orthorhombic strontium iron oxide (Sr3Fe2O5) (Immm), (010)-oriented surface, 5.7 Å film; DFT (r2SCAN); work function: 2.27 eV
L11 PtAg (R-3m), (11-20) surface, 5.6 Å film; DFT (PBEsol); work function: 4.87 eV
hcp Gd (P63/mmc), (0001) surface, 5.8 Å film; revPBE; work function: 3.15 eV [expt.: work function 3.3 eV ((0001) face, 295 K, angle-resolved photoemission with synchrotron radiation)]
NiAs-type CrSb (P63/mmc), (11-20) surface, 8.0 Å film; DFT (PBE); work function: 4.57 eV
rhombohedral GeSb2Se2Te2 (R-3m), (10-11)-oriented surface, 7.1 Å film; DFT (r2SCAN); work function: 4.62 eV
orthorhombic titanium molybdenum silicide (TiMoSi4) (F222), (110)-oriented surface, 4.0 Å film; DFT (PBEsol); work function: 4.35 eV
monoclinic platinum nickel germanide (PtNiGe2) (P21/c), (010)-oriented surface, 5.9 Å film; DFT (r2SCAN); work function: 4.86 eV
t-Te, (10-11)-oriented surface, 12.6 Å film; DFT (PBEsol) (remark: doubtful: the cells may differ in a second way, such as a distortion that only some of them made, so their differences needn't come from the stated change); work function: 4.85 eV [expt.: Te (P3121): work function 4.73 eV (thermal work function)]
SnSi2CGe2 (I-4m2), (100) surface, 3.7 Å film; WC (remark: doubtful); work function: 4.12 eV
orthorhombic tantalum niobium nitride (TaNb2N3) (Amm2), (010)-oriented surface, 4.4 Å film; DFT (PBEsol); work function: 4.00 eV
orthorhombic Hf3CN2 (Immm), (010)-oriented surface, 6.9 Å film; DFT (PBE); work function: 2.49 eV
PtPdNi2Si2 (P3m1), (11-20) surface, 7.7 Å film; DFT (PBEsol); work function: 4.79 eV